Calculated properties

When CdGa2Se4 (I-4) is measured, the static permittivity is 9.7 (in the basal plane). At the DFT-PBEsol level, tetragonal CdGa2Se4 [P-42m] (remark: doubtful) shows an ε(0) of 11.2. According to DFT-r2SCAN, B19 MoRh (remark: without LO-TO splitting) has a highest Γ-point phonon frequency of 217 1/cm. According to DFT-HSE06, rhombohedral NaIH6 [R-3m] has an atomic volume of 19.0 Å³ per atom. According to r2SCAN+D3(BJ), CdI2-type TiTe2 (keeping the TaTe2 lattice) has a lowest optical-branch frequency at the BZ center (negative for an imaginary mode) of 100.9 1/cm. At the DFT-r2SCAN level, triclinic MgZnGeSe3S [P1] shows a longitudinal wave velocity of the polycrystalline aggregate of 4.056 km s⁻¹, a S-wave velocity of the polycrystalline material of 2.301 km s⁻¹ and a Debye temperature from elastic constants of 263.1 K. Experiment gives Ca3SiO5 (Cm) a volume of 13.36 Å³/atom (diffraction). According to DFT-r2SCAN, cubic Ca3SiO5 [P-43m] has an atomic volume of 13.6 Å³ per atom. At the MGGAC level, tetragonal ZrVP [I4/mmm] shows an average DOS within approximately ±0.2 eV of the Fermi level of 0.505 states/eV per atom. According to MACE-MPA-0 (machine-learned potential), tetragonal RuAuZn2 [P4/mmm] has a lowest optical-branch frequency at the BZ center (negative for an imaginary mode) of 94.27 1/cm. At the vdW-DF2 level, CsBaCO3F [P-6m2] shows a lowest optical-branch frequency at the BZ center (negative for an imaginary mode) of 70.12 1/cm. According to PET-MAD-S 1.6 (machine-learned potential), trigonal Zn6S5Se [P3m1] has an E_form of -0.99 eV/atom. According to DFT-r2SCAN, tetragonal TiGeO4 [I-4m2] has a theoretical density of 4.628 g/cm^3, an average nearest-neighbor distance ⟨dNN⟩ of 1.897 angstrom, a mean Ti–neighbor distance (6 nearest neighbors) of 1.954 angstrom and a mean Ge–neighbor distance (6 nearest neighbors) of 1.894 angstrom. According to DFT-PBEsol, orthorhombic BaCdCu2Hg [F222] has an a-axis lattice constant of 6.274 angstrom, a lattice constant b of 6.292 angstrom, a theoretical density of 8.643 g/cm^3, an average nearest-neighbor distance ⟨dNN⟩ of 2.742 angstrom and a mean Hg–neighbor distance (4 nearest neighbors) of 2.731 angstrom.